Simulation summary

TlCuO in Pnma, no. 62; r²SCANh; average volume per atom: 20 Å^3/atom
BS in C2/m, no. 12; r²SCAN; B0: 68 GPa [experimental value: BS (rhombohedral r-BS, R-3m): bulk modulus 42.2 GPa (powder, 300 K, synchrotron X-ray diffraction in diamond anvil cell)]
MoO₂Br₂ in Cm, no. 8; r²SCAN; theoretical band gap: 1.6 eV
BOF in Pnma, element: O, hole: whole; r²SCAN, with a whole hole; position of the first maximum in the first derivative of the full-core-hole O K-edge XAS spectrum: 536.0 eV; photon energy of the first O K-edge NEXAFS peak (FCH): 536.5 eV; cross-section σ at the first oxygen K-edge NEXAFS peak with a full 1s hole: 1.322 Mb; energy of the strongest O K-edge peak (full core hole): 544.5 eV
RbBiF4 in Pnma; r²SCAN; magnetic moment per atom: 0.0 μB/atom
Ba₂MgPd₆ in Fm3̄m, no. 225; r²SCAN; average volume per atom: 21 Å^3/atom
TiTaCN in P4/mmm, spin-orbit: if heavy; Eliashberg theory (on r²SCAN's linear response, with PBEsol's spin-orbit correction); isotropic Migdal–Eliashberg critical temperature: 13.4 K; superconducting transition temperature from anisotropic Eliashberg theory in r2SCAN, including any correction for spin-orbit coupling: 13.9 K; electron-phonon coupling strength: 0.92; Allen-Dynes logarithmic average frequency ωln (r2SCAN, any SOC correction included): 24.5 meV; linear specific heat coefficient γel (r2SCAN, incl. any SOC correction): 6.56 mJ/(mol K²); clean-limit λL (r2SCAN, SOC-corrected where applicable): 36 nm
MgAgAs in F4̄3m, no. 216; r²SCAN; magnetic moment per atom: 0.0 μB/atom
6H-GaAs in P63mc; DEVSIM, from AMSET on HSE06's bands; on-state current of the n-type transistor: 1484 μA/μm
LiC₆ in Cmmm, no. 65; r²SCAN; mass density: 2.27 g/cc; energy above the convex hull of competing phases: 49 meV atom⁻¹; cohesive energy: 6.73 eV/atom; electronic density of states at the Fermi level N(EF): 0.14 per eV per atom
NaYMgTeSe₂ in R3m, no. 160; r²SCAN; mass density: 4.18 g/cc; energy above the convex hull of competing phases: 37 meV atom⁻¹; cohesive energy: 4.03 eV/atom
La₃Ga₂AlCr₂O₁₂ in P1, no. 1; r²SCAN (remark: without scattering by spins); phononic thermal conductivity κph parallel to the crystallographic a axis at 300 K from the BTE at the r2SCAN level: 3.83 W m-1 K-1; κL along b at 300 K (r2SCAN, phonon BTE): 4.01 W m-1 K-1; c-axis phonon thermal conductivity κph at T = 300 K (Boltzmann transport equation, r²SCAN meta-GGA): 3.81 W m-1 K-1; isotope-pure κph at T = 300 K, averaged over directions (BTE, r2SCAN): 3.90 W m-1 K-1; r2SCAN Boltzmann-transport lattice thermal conductivity κl along the best-conducting direction at 300 K: 4.25 W m-1 K-1
Ta₂W₃Sn₂ in I4/mmm, no. 139; r²SCAN; mass density: 14.01 g/cc; cohesive energy: 6.47 eV/atom; electronic density of states at the Fermi level N(EF): 0.81 per eV per atom
Sc3AlO in Pm-3m, (100) surface; r²SCAN+rVV10; surface formation energy: 1.5 J/m^2
La₂BiV₂O₈(PO₄) in C2/c, no. 15; r²SCAN; formation energy per atom: -2.9 eV/atom
WSb2O6 in Pc; a switching path (energies and Berry phases in r²SCAN); ideal switching field: 6.0 MV/cm
HgGa₂Si₆Se₂ in R3̄m, no. 166; TASK; TASK-calculated energy separation between the lowest direct gap and the fundamental gap: 0.53 eV
AgBi₈Cu₇O₈Se₂S₆ in C2, no. 5; Meep, on r²SCAN+rVV10 with the gap of HSE06; wire-grid transmittance T at λ = 248 nm: 41 %
CsLiSi₂Te₃ in R3, no. 146; PBEsol; mass density: 4.04 g/cc; energy above the convex hull of competing phases: 250 meV atom⁻¹
La2BeO4 in Pnma; HSEsol; theoretical minimum direct band gap: 5.14 eV; mass density: 5.61 g/cc; energy above the convex hull of competing phases: 26 meV atom⁻¹
KTl₃Te₂SeS in P2₁, no. 4, temperature: 300; Boltzmann equation in r²SCAN+rVV10; average κL at 300 K (BTE, r2SCAN): 0.35 W m-1 K-1; minimum over directions of the lattice thermal conductivity κl at 300 K from r2SCAN Boltzmann transport: 0.22 W m-1 K-1; ratio of κL in the most conductive direction to that in the least conductive at 300 K (Boltzmann transport, r²SCAN): 2.52; average phonon broadening relative to mode frequency at 300 K from the BTE with the r2SCAN functional: 7.53 %; relative coherence contribution to the lattice thermal conductivity at 300 K (BTE, r2SCAN): 28.35 %
GaAlN2 in Pmn21, wavelength: 248, thickness: 2000, diameter: 50, bias: 3, gap: HSE06, bands: semilocal; HSE06, with r²SCAN's spin-orbit correction; theoretical energy gap of the photodiode's absorbing layer: 4.06 eV
Hg2CdZnSeS3 in P1; r²SCAN+rVV10; B0: 64 GPa
CuBe2BS4 in I-42m; r²SCAN; theoretical band gap: 2.6 eV